Formula & Symmetry & Case & Functional & Atomic volume [Å³/atom] & experiment \\
\hline
tungsten phosphide (WP) & P6$_{3}$mc & - & PET-OMat-S (machine-learned potential) & 16.2 & WP (Pnma): volume 14.39 Å³/atom (diffraction) \\
ordered Hf$_{0.5}$Ti$_{0.5}$N & P4/mmm & -1% biaxial strain in the (100) plane & DFT (PBEsol) & 10.3 & - \\
AgScSe$_{2}$ & I4$_{1}$/amd & - & DFT (PBE) & 22.7 & - \\
ordered Ge$_{0.5}$Si$_{0.5}$O$_{2}$ & P2$_{1}$2$_{1}$2 & +2.4% biaxial strain in the (100) plane & rigid-ion Morse (force field) & 9.1 & - \\
Cs2GdAgCl6 & Fm-3m & - & PBE+U & 32.4 & - \\
MgCd$_{2}$ZnTe$_{4}$ & Cm & +1% uniaxial strain along [001] & MACE-MPA-0+D3(BJ) (machine-learned potential) & 33.0 & - \\
SnC3O8 & C2 & - & DFT (PBEsol) & 9.4 & - \\
L12 Ag$_{3}$In & - & - & DFT (PBEsol) & 17.7 & volume 17.79 Å³/atom (diffraction) \\
B1 rubidium bromide & - & - & PET-OMat-S+D3(BJ) (machine-learned potential) & 40.9 & volume 40.65 Å³/atom (diffraction) \\
GaVS$_{2}$Se$_{2}$ & P$\bar{4}$m2 & -1.5% biaxial strain in the (001) plane & PBE+D3(BJ) & 23.1 & - \\
orthorhombic BaYO₃ (barium yttrium oxide) & Imma & - & r2SCAN meta-GGA & 16.8 & - \\
PtMoTe$_{4}$ & P$\bar{3}$m1 & - & rev-vdW-DF2 & 25.6 & - \\
α-lead orthovanadate & C2 & - & PET-OMat-S (machine-learned potential) & 16.3 & Pb3V2O8 (R-3m): volume 16.27 Å³/atom (diffraction) \\
sodium yttrium oxide (NaYO$_{2}$) & I4$_{1}$/amd & - & RPBE & 14.2 & NaYO2 (C2/c): volume 13.62 Å³/atom (diffraction) \\
B2 HfCo & - & - & DFT (PBEsol) & 15.2 & volume 15.84 Å³/atom (diffraction) \\
Hf3Si3N8 & P-6 & - & MACE-MPA-0 (machine-learned potential) & 13.4 & - \\
Pt3Cu & Cmmm & - & DFT (PBEsol) & 14.2 & - \\
ZrTiO4 & P-3m1 & - & DFT (PBE) & 27.9 & - \\
Mo$_{3}$TlTe$_{3}$ & P6$_{3}$/m & -0.8% uniaxial strain along [0001] & PET-MAD-S 1.6 (machine-learned potential) & 26.9 & unstrained Mo3TlTe3 (P63/m): volume 25.20 Å³/atom (diffraction) \\
stannite Cu2MnSnS4 & I-42m & +3% biaxial strain in the (110) plane & MACE-MPA-0 (machine-learned potential) & 21.3 & - \\
CdZn3O4 & Pm & +1% uniaxial strain along [010] & DFT (PBEsol) & 12.9 & - \\
wurtzite ZnO & P63mc & - & DFT (PBEsol) & 11.8 & volume 11.90 Å³/atom (293 K, diffraction) \\
NbFeN$_{2}$ & P$\bar{4}$m2 & - & PET-OMat-S (machine-learned potential) & 11.7 & - \\
InAg2AsO4 & I-42m & - & DFT (PBE) & 16.9 & - \\